When Zr6FeAl2 intermetallic (P-62m) is calculated with PBEsol, the volume is 19.5 Å³/atom. Experiment gives it a volume of 20.29 Å³/atom (diffraction).
We ran r2SCAN on Yb3SbN (Pm-3m) and found that its volume is 21.6 Å³/atom.